First-principles data

## Ga2Au2Pd3 (space group #12)
PBEsol results
mean atomic volume: 15.6 Å^3/atom

## Al2NiCuRh2 (space group #63)
PBEsol results
mean atomic volume: 15.0 Å^3/atom

## Au3Zr (space group #59)
EAM (force field) results
remark: doubtful: it relaxed to a cell whose proportions differ from the given one's by over 8%
mean atomic volume: 19.2 Å^3/atom

## V3Sb (space group Cmcm)
r2SCAN results
mean atomic volume: 15.2 Å^3/atom
measured: V3Sb (Pm-3n): volume = 14.71 Å³/atom (diffraction)